Computed values

At the r2SCAN level, Li2Ag2SiSe4 (Pban) shows a volume of 26.4 Å³ per atom.

At the HSE06 level, FeMo(SO4)3 (R-3) shows a calculated band gap of 1.45 eV.

According to HSE06, monoclinic Y₂Be₂O₅ (Pc) has a calculated band gap of 3.20 eV.

At the r2SCAN level, double perovskite Ba₂ScTaO₆ shows a calculated least direct gap of 3.63 eV. In the lab, it shows a band gap of 4.66 eV (powder, diffuse reflectance).